DFT results

formula	symmetry	method	result	observed
CaMgSi	Pnma	r2SCAN	volume 22.8 Å³ per atom	volume 22.68 Å³/atom (100 K, diffraction)
AlB2-type ThSi2	-	r2SCAN	net moment 0.00 μB per atom	-
K2AlF5	P4/mmm	r²SCAN+rVV10	energy of formation -3.55 eV per atom	-
wurtzite BP	-	r2SCAN	density-of-states mass of the holes 0.674 mₑ; holes' distance to the next band at their edge 0.00 eV	-
YbCu2Si2	I4/mmm	r2SCAN	density 7.63 g/cm³; cohesive energy 4.37 eV/atom; states at Fermi level 0.52 per eV per atom	-
Ag2Pb3Bi	Fmm2	isotropic Eliashberg theory in PBEsol	superconducting temperature by isotropic Eliashberg theory 2.5 K	-
RbGeCl3	Pna21	r2SCAN	net moment 0.00 μB per atom	-
LuGaC	Cmcm	phonons alone in PBEsol, at 300 K	mean free path of electrons at 300 K 21.2 nm	-